Simulation summary

| compound | symmetry | method | volume per atom [Å³/atom] | experiment |
|---|---|---|---|---|
| Y5Ge4 | C2/m | r2SCAN | 23.8 | Y5Ge4 (Pnma): volume 24.04 Å³/atom (298 K, diffraction) |